DFT results

- LiIrSn2 in Cmcm: PBEsol volume 19.8 Å³ per atom
- Hg5ZnSTe5 in P3m1, No. 156: PET-OMat-S+D3(BJ) (machine-learned potential) volume 32.4 Å³ per atom
- TiHf2NbO8 in C222: r2SCAN volume 13.3 Å³ per atom
- Bi2LaAlO6 in R3, No. 146: PBEsol volume 14.2 Å³ per atom
- La2Au6Al in P-3m1, No. 164, -0.8% uniaxial deformation along [0001]: HSE06 volume 21.7 Å³ per atom
- Cr3Al2B2 in Cmmm, No. 65, biaxially strained by +1% in the (001) plane: PBEsol (remark: not the ground state) volume 10.6 Å³ per atom
- VCo3B2 in P6/mmm, No. 191: r²SCAN+rVV10 volume 9.3 Å³ per atom
- Ba2WO5 in Pnma, No. 62: HSE06 volume 15.3 Å³ per atom
- RbFeO6I in P312, No. 149, at 5 GPa: MACE-MPA-0 (machine-learned potential) volume 14.8 Å³ per atom
- Cu2InGaSe2Te2 in C2, No. 5: r2SCAN volume 26.0 Å³ per atom
- BeCu2SiS4 in I-42m, No. 121: r2SCAN volume 16.6 Å³ per atom
- SrZrTeO6 in P312, No. 149, at 3 GPa: HSE06 volume 14.4 Å³ per atom
- In9SnBi2 in P4/mmm, +1% biaxial strain in the (001) plane: PET-MAD-S 1.6 (machine-learned potential) volume 27.3 Å³ per atom
- Ba2Ir2Al7Ga in P2/m: MACE-MPA-0 (machine-learned potential) volume 21.9 Å³ per atom
- La2PdAs2 in P63/mmc, No. 194, at 1.5 GPa: PBEsol volume 24.1 Å³ per atom
- ZrTiPd2 in P4/mmm, No. 123, biaxially strained by -1% in the (001) plane: LAK volume 17.7 Å³ per atom
- Cd4SnSiO8 in P2/m, at 3 GPa: MACE-MPA-0 (machine-learned potential) volume 12.1 Å³ per atom
- Ti2CrIr2CuGa2 in P-4m2, P-4m2 order with 33% unlike pairs: MACE-MPA-0 (machine-learned potential) volume 14.0 Å³ per atom
- L12 VRh3: CHGNet 0.3.0 (machine-learned potential) volume 13.9 Å³ per atom [experimental value: volume 13.55 Å³/atom (diffraction)]
- Zn2Pb2SSe3 in P3m1: HSE06 volume 29.2 Å³ per atom
- C10H2F4O2Se in P-1: rVV10 volume 11.7 Å³ per atom
- Mo2N in I41/amd, No. 141, +1.6% uniaxial deformation along [110]: PBEsol volume 11.9 Å³ per atom [experimental value: unstrained Mo2N (I41/amd): volume 11.76 Å³/atom (diffraction)]
- Pb4Mg2Se5Te in P-3m1, No. 164, biaxially strained by +2.4% in the (11-20) plane: PBEsol volume 27.4 Å³ per atom
- Pb2Ti4O9F2 in C2/m, No. 12, biaxially strained by -1% in the (010) plane: PET-OMat-S (machine-learned potential) volume 12.7 Å³ per atom